Q: What does PBE give for Cu on the Zn site (Cu_{Zn}) (site 1 of 3) in Cd3S5TeZn3 [#156] (1 out of 9)?
A: The unit-cell parameter a is 4.083 Å, the c-axis length is 20.29 Å, the average distance from the impurity site to the 4 nearest atoms is 2.393 Å and the relative change in mean atomic volume is -0.784 %.

Q: What does LDA give for Li on the Co site (Li_{Co}) in CoGe2Ni [#26] (Li doping level: 12.5%)?
A: The unit-cell parameter a is 3.255 Å, the length of lattice vector b is 5.831 Å, the c-axis length is 5.317 Å, the average distance from the impurity site to the 10 nearest atoms is 2.552 Å and the relative change in mean atomic volume is 0.518 %.

Q: What does PBE give for N on the O site (N_{O}) (site 1 of 4) in ordered Zr0.25Ti0.75O2 [#10] (1 out of 16)?
A: The unit-cell parameter a is 4.714 Å, the length of lattice vector b is 3.075 Å, the c-axis length is 9.439 Å, the average distance from the impurity site to the 3 nearest atoms is 2.098 Å and the relative change in mean atomic volume is 1.196 %.

Task: estimate the r²SCAN+D3(BJ) result for Sb on the Te site (Sb_{Te}) (site 3 of 3) in ordered GaTe0.75Se0.25 [#164] (1 out of 18).
Answer: unit-cell parameter a 4.007 Å, c-axis length 33.01 Å, average distance from the impurity site to the 3 nearest atoms 2.587 Å and relative change in mean atomic volume -0.901 %

Q: What does r2SCAN give for Zn on the Al site (Zn_{Al}) (site 2 of 5) in ordered W0.5Mo0.5Al5 [#149] (1 out of 30)?
A: The unit-cell parameter a is 4.870 Å, the c-axis length is 8.811 Å, the average distance from the impurity site to the 12 nearest atoms is 2.773 Å and the relative change in mean atomic volume is -0.026 %.

Task: estimate the PBEsol result for AlGaO3 [#155].
Answer: unit-cell parameter a 4.891 Å, c-axis length 13.23 Å, ρ_calc 5.262 g cm⁻³, ⟨dNN⟩ 1.896 Å and avg. distance from Al to its 6 NNs 1.927 Å

Task: estimate the PBEsol result for alpha-tantalum.
Answer: unit-cell parameter a 3.284 Å, ρ_calc 16.97 g cm⁻³, ⟨dNN⟩ 2.844 Å and avg. distance from Ta to its 8 NNs 2.844 Å
Measurements on Ta (Im-3m) find a = 3.3 Å (cubic) and a density of 16.6 g/cm³ (at STP).

Task: estimate the PBEsol result for As2CrV [#26].
Answer: unit-cell parameter a 3.245 Å, length of lattice vector b 6.151 Å, c-axis length 5.667 Å, ρ_calc 7.422 g cm⁻³, ⟨dNN⟩ 2.386 Å and minimum atomic pair distance r_min 2.367 Å

Task: estimate the r²SCAN+D3(BJ) result for Sb on the S site (Sb_{S}) (next to 3 W) in MoS2Se2W [#160] (1 out of 8).
Answer: unit-cell parameter a 3.263 Å, c-axis length 37.84 Å, average distance from the impurity site to the 3 nearest atoms 2.715 Å and relative change in mean atomic volume 1.128 %

Q: What does PBEsol give for OsSSn [#31]?
A: The unit-cell parameter a is 3.056 Å, the length of lattice vector b is 5.607 Å, the c-axis length is 6.263 Å, the ρ_calc is 10.55 g cm⁻³, the ⟨dNN⟩ is 2.416 Å and the minimum atomic pair distance r_min is 2.324 Å.

Task: estimate the PBE+D3(BJ) result for S2SeSn2Te [#156].
Answer: unit-cell parameter a 3.800 Å and c-axis length 12.04 Å

Task: estimate the PBE result for Hg on the In site (Hg_{In}) in FH2In [#123] (1 out of 8).
Answer: unit-cell parameter a 3.769 Å, c-axis length 4.394 Å, average distance from the impurity site to the 4 nearest atoms 1.808 Å and relative change in mean atomic volume 0.059 %

Q: What does r2SCAN give for Ti on the Nb site (Ti_{Nb}) in monoclinic yttrium niobate (1 out of 4)?
A: The unit-cell parameter a is 7.053 Å, the length of lattice vector b is 10.95 Å, the c-axis length is 5.069 Å, the average distance from the impurity site to the 4 nearest atoms is 1.867 Å and the relative change in mean atomic volume is -0.774 %.

Q: What does r2SCAN give for FeB-type titanium monosilicide?
A: The unit-cell parameter a is 6.509 Å, the length of lattice vector b is 3.634 Å, the c-axis length is 4.991 Å, the ρ_calc is 4.273 g cm⁻³, the ⟨dNN⟩ is 2.477 Å and the minimum atomic pair distance r_min is 2.390 Å.
Experiment gives it a = 6.55, b = 3.64, c = 4.99 Å (published cell of synthetic TiSi, on the paper's own axes) and a density of 4.24 g/cm³ (orthorhombic).

Q: What does PBE+D3(BJ) give for 3R-gallium selenide (ε_biaxial = +2%, strain plane (0001))?
A: The unit-cell parameter a is 3.855 Å and the c-axis length is 23.45 Å.
As measured, unstrained GaSe (hexagonal, c = 23.86 polytype, R3m) has a = 3.74, c = 23.86 Å.

Task: estimate the PBEsol result for Cd on the Ga site (Cd_{Ga}) (site 3 of 3) in ordered Ga0.5Al0.5As [#156] (1 out of 9).
Answer: unit-cell parameter a 4.012 Å, c-axis length 19.95 Å, average distance from the impurity site to the 4 nearest atoms 2.588 Å and relative change in mean atomic volume 0.830 %

Q: What does rev-vdW-DF2 give for MoNbSe4 [#187]?
A: The unit-cell parameter a is 3.386 Å and the c-axis length is 12.73 Å.

Q: What does r2SCAN give for O6PbSrTi2 [#25]?
A: The unit-cell parameter a is 3.895 Å, the length of lattice vector b is 7.807 Å and the c-axis length is 4.067 Å.

Q: What does r2SCAN give for Si on the As site (Si_{As}) in Al2AsIn2P3 [#6] (1 out of 4)?
A: The unit-cell parameter a is 6.988 Å, the length of lattice vector b is 4.027 Å, the c-axis length is 7.084 Å, the average distance from the impurity site to the 4 nearest atoms is 2.483 Å and the relative change in mean atomic volume is -0.221 %.

Task: estimate the PBEsol result for MnS2 (manganese disulfide) [#205].
Answer: unit-cell parameter a 5.437 Å

Q: What does PBE+D3(BJ) give for Cl on the S site (Cl_{S}) (site 2 of 4) in HfS4Sn [#156] (1 out of 16)?
A: The unit-cell parameter a is 3.646 Å, the c-axis length is 11.68 Å, the average distance from the impurity site to the 3 nearest atoms is 2.740 Å and the relative change in mean atomic volume is 0.796 %.

Q: What does PBE give for Zn on the Al site (Zn_{Al}) (site 1 of 5) in ordered AlP0.2As0.8 [#8] (1 out of 15)?
A: The unit-cell parameter a is 6.955 Å, the length of lattice vector b is 4.018 Å, the c-axis length is 16.59 Å, the average distance from the impurity site to the 4 nearest atoms is 2.470 Å and the relative change in mean atomic volume is -0.095 %.

Q: What does PBEsol give for Se substituting for S in CoS2 [Pa-3] (6.25% Se)?
A: The unit-cell parameter a is 5.415 Å, the average distance from the impurity site to the 4 nearest atoms is 2.319 Å and the relative change in mean atomic volume is 1.195 %.

Q: What does PBEsol give for CoCuSbAs [P3m1]?
A: The unit-cell parameter a is 3.816 Å, the c-axis length is 5.074 Å, the ρ_calc is 8.283 g cm⁻³, the ⟨dNN⟩ is 2.440 Å and the minimum atomic pair distance r_min is 2.411 Å.